formula	symmetry	case	functional	remark	result	observed
scheelite ScVO4	-	-	HSE06	-	theoretical smallest direct gap 3.98 eV	ScVO4 (I41/amd): optical gap 3.49 eV (77 K, lowest band of the luminescence excitation spectrum)
Ca4Bi2O	I4/mmm	-	r2SCAN+rVV10	-	cell volume per atom 26.1 A^3/atom	-
SrMgPd	No. 62	-	r2SCAN	-	cell volume per atom 25.0 A^3/atom	-
YScSn6	No. 225	-	r2SCAN	-	formation energy from the elements -0.30 eV atom⁻¹	-
BaLa2CdO5	I4/mcm	-	r2SCAN	-	D_calc 6.83 g cm⁻³; energy above the convex hull of competing phases 52 meV atom⁻¹; cohesive energy 5.70 eV atom⁻¹	-
PtGa	Pnma	-	r2SCAN	-	cell volume per atom 16.7 A^3/atom	-
Sr3ThAuAs3	No. 221	-	r2SCAN	-	D_calc 6.33 g cm⁻³; energy above the convex hull of competing phases 72 meV atom⁻¹; cohesive energy 4.23 eV atom⁻¹	-
LaRuSi	No. 109	-	PBE	-	magnetic moment 0.00 μB per atom	-
TlBO2	No. 4	-	r2SCAN, of the electrons alone, at long wavelengths	-	Δn 0.123; n 1.950	-
K2VMo5S6	Pm	-	PBE	-	smallest principal plasma frequency 0.15 eV; max. eigenvalue of the ωp tensor 2.96 eV; root mean square Fermi velocity 3.06 10⁵ m/s; product of bulk resistivity and electron mean free path 67.6 10⁻¹⁶ Ω m²; best-axis ρλ product 22.9 10⁻¹⁶ Ω m²; current spin polarization (I_maj − I_min)/(I_maj + I_min) 0.0 %	-
YCuIn	P-62m	-	PBEsol	-	smallest principal value of the phonon-limited resistivity tensor at room temperature 13.75 μΩ-cm; ρ_max/ρ_min over crystal directions 3.46; Ziman resistivity ρe-ph at T = 77 K 5.00 μΩ-cm; relative temperature coefficient of the electron-phonon resistivity, d(ln ρ)/dT, at room temperature 0.349 % per K; electron momentum relaxation time at room temperature (Drude model) 14.9 fs; unscreened plasma energy ħω_p calculated with the PBEsol functional 3.55 eV	-
CsBe4(BO3)3	No. 62	-	r2SCAN	-	high-frequency dielectric constant 2.60; lowest optical phonon frequency 54 cm-1; max. Gamma-point phonon frequency (incl. LO/TO splitting) 1499 cm-1; Pekar factor 1/ε∞ − 1/ε_0 0.203	-
Hg3As2O6	No. 149	-	r2SCAN	-	D_calc 8.61 g cm⁻³; energy above the convex hull of competing phases 46 meV atom⁻¹; cohesive energy 3.11 eV atom⁻¹; DOS at the Fermi level 0.07 per eV per atom	-
Mg3Ag	Fm-3m	-	r2SCAN, from the optical spectrum	-	plasma frequency of the Drude term 7.15 eV	-
AlIBr4	No. 12	-	rev-vdW-DF2	-	cell volume per atom 37.1 A^3/atom	-
Ba5Ga5Sn	No. 187	-	r2SCAN, for the best-conducting or the mean polarisation	-	lowest plasmon energy ħω_p (highest-conductivity or averaged polarization) 9.91 eV	-
RbSbO2	No. 11	-	HSE06+D3	-	cell volume per atom 20.1 A^3/atom	-
C2HN3	Cc	-	r2SCAN	-	high-frequency dielectric constant 4.81; wavenumber of the lowest optical phonon at the Γ point 472 cm-1; max. Gamma-point phonon frequency (incl. LO/TO splitting) 3386 cm-1; mean polar phonon frequency 904 cm-1	-
Mg2AlC	No. 164	-	r2SCAN+rVV10	-	cell volume per atom 16.2 A^3/atom	-
LiY2Ti2O5S2	No. 71	-	r2SCAN	-	formation energy from the elements -3.02 eV atom⁻¹	-
CaMg2I3Br3	P31m	-	optB88-vdW	-	formation energy from the elements -1.53 eV atom⁻¹	-
alpha-KTe	-	-	an independent-particle absorption spectrum (r2SCAN, shifted to HSE06's gap)	by direct transitions alone, 2.06 eV above the indirect gap	photon energy at α = 1 × 10⁴ cm⁻¹ 3.09 eV	-
Y2O2(SO4)	C2/c	-	r2SCAN	-	cell volume per atom 11.8 A^3/atom	-
MgPd2In	Fm-3m	-	r2SCAN	-	integrated solar absorptance A_sol of an optically flat surface 24 %; negative of the ratio of the real to the imaginary part of the permittivity at 633 nm 2.30; reflectivity R(λ = 633 nm) 78 %; visible light transmittance of a film 10 nm thick 61 %; absolute reflectance anisotropy between polarizations at 633 nm 0 points; intermediate-to-maximum principal plasma frequency ratio 1	-
3R-Ta2CS2	R-3m	-	r2SCAN+rVV10	-	theoretical energy gap of a single layer in vacuum 0.00 eV	-
Lu2Te3	Fddd	-	HSE06	-	theoretical smallest direct gap 1.11 eV	-
CaPtP	No. 109	-	r2SCAN	-	D_calc 7.55 g cm⁻³; energy above the convex hull of competing phases 16 meV atom⁻¹; cohesive energy 4.99 eV atom⁻¹; DOS at the Fermi level 0.31 per eV per atom	-
FrUTaO6	No. 74	non-spin-polarized	r2SCAN	-	B0 99 GPa	-
NaCa2AgSb2	No. 31	-	HSE06	-	theoretical Eg 1.04 eV	-
AgAlSiTe4	I-4	-	r2SCAN	-	cell volume per atom 32.1 A^3/atom	-
KNa(IO3)2	No. 146	-	at 0 K, r2SCAN	-	maximum rij^S 12.34 pm/V; maximum clamped electro-optic figure of merit n³r 69.2 pm/V; maximum clamped electro-optic figure of merit n³r/ε (ε along the field) 9.15 pm/V	-
NaLi4CuN2	No. 44	-	r2SCAN	-	formation energy from the elements -0.32 eV atom⁻¹	-